First-principles data

PZT 50/50 [Pmm2] / SevenNet-l3i5+D3(BJ) (machine-learned potential) / energy of formation -2.42 eV/atom
Ga5As4Sb [I-4m2], on the lattice of Ga5P4Sb / PBEsol / computed smallest direct gap 0.635 eV
Cd2Co [Fddd] / PBEsol / volume 17.0 Å³/atom
Sc2AlN3 [C2/m] / PET-OMAD-S (machine-learned potential) / lowest optical phonon at the zone centre (negative if imaginary) 162.5 cm⁻¹
AgAuBr2 [R-3m] / PET-OMat-S (machine-learned potential) / energy of formation -0.16 eV/atom
zinc-blende GaAs [F-43m], -1% uniaxial strain along [111] / GFN1-xTB (tight binding) (remark: without LO-TO splitting) / top optical phonon 219 cm-1; vs lab value: unstrained GaAs (F-43m): highest zone-centre phonon 269.1 cm⁻¹ (polycrystal, 295 K, micro-Raman)
VWZr2N4 [Cm] / r²SCAN / energy of formation -1.12 eV/atom
Ag2BrI [C2/m], +3.6% shear strain between [010] and [100] / GFN1-xTB (tight binding) / mean electron mass 0.42 m_e
MoPbO3Se [Amm2] / PBEsol / net moment 0.03 μB/atom
FeRhGe [P-62m], +6.75% shear strain between [11-20] and [1-100] / BLYP / density of states within about 0.2 eV of the Fermi level 0.745 states/eV per atom / spin polarisation near the Fermi level -56.88 % / largest spin moment on one atom 2.667 μB
AgLi5O2S [P4/mmm], -0.75% uniaxial strain along [100] / optB88-vdW / computed smallest direct gap 2.562 eV
WMoSe4 [P-6m2], +1% biaxial strain in the (0001) plane / LDA / mean electron mass 0.50 m_e
Mn2K2RbF7 [I4/mmm] / vdW-DF (remark: not the ground state) / hole mass (harmonic mean over directions) 1.263 m_e / largest spin moment on one atom 4.635 μB
V2Te2P, 2D sheet / r²SCAN / work function 4.63 eV
NbTaScLaO8 [P2] / PBEsol (remark: doubtful) / hole mass (harmonic mean over directions) 1.616 m_e
AlFeBi2O6 [Pmm2], -1% biaxial strain in the (001) plane / r²SCAN+rVV10 (remark: not the ground state; doubtful) / hole mass (harmonic mean over directions) 3.185 m_e
SiGe5N8 [Pm] / PET-OMAD-S (machine-learned potential) / volume 12.0 Å³/atom
SnGeSi2O8 [C2], +1.6% uniaxial strain along [100] / r²SCAN+rVV10 / volume 14.2 Å³/atom
Hf6CN5 [C2/m], +0.8% uniaxial strain along [100] / PBEsol / density of states within about 0.4 eV of the Fermi level 0.254 states/eV per atom
cadmium antimonide [Pbca] / LAK / volume 32.0 Å³/atom; vs lab value: volume 28.46 Å³/atom (diffraction)
SrIn2Ag [P4/mmm], -1.5% uniaxial strain along [100] / PBEsol (remark: without LO-TO splitting) / top optical phonon 138 cm-1
SrCaNCl [R3m] / PBE / volume 21.3 Å³/atom
Ce3In [Pm-3m], +0.75% biaxial strain in the (110) plane / PBEsol / volume 26.2 Å³/atom
PdFe [Pm-3m], at 7.5 GPa / SCAN / density of states within about 0.2 eV of the Fermi level 0.968 states/eV per atom / spin polarisation near the Fermi level -77.15 % / largest spin moment on one atom 3.229 μB; vs lab value: PdFe (CuAuI type, P4/mmm) at ambient pressure: ordered moment 2.85 μB (for Fe)
B1 magnesium sulfide, -1% biaxial strain in the (001) plane / B3LYP / computed band gap 4.20 eV
ZnCdTe2 [P3m1] / PBEsol / computed smallest direct gap 0.748 eV
InBSb2 [P3m1] / PBEsol / density of states within about 0.2 eV of the Fermi level 0.260 states/eV per atom / mean Fermi velocity 4.855 10⁵ m/s
Cd4SbB3O10 [Cm], -2% biaxial strain in the (010) plane / PBE / mean electron mass 0.95 m_e
Zn2SeS [P3m1], P3m1 order with 38% unlike pairs / PBEsol / density 4.826 g/cm³ / mean distance to the nearest neighbour 2.355 Å / lattice constant a 3.884 Å / lattice constant c 25.47 Å
CuAu-I ordered InGaAs2 [P-4m2] / PBEsol / bulk modulus 63 GPa
HfZr3S8 [P-4m2] / r²SCAN+D3(BJ) / energy of formation -1.66 eV/atom
Hg2MgSTe2 [P3m1] / r²SCAN / shear modulus (Hill average) 13.19 GPa / Young's modulus (Hill average) 35.92 GPa / elastic constant C11 64.43 GPa / elastic constant C12 33.94 GPa / elastic constant C13 29.91 GPa / elastic constant C33 72.01 GPa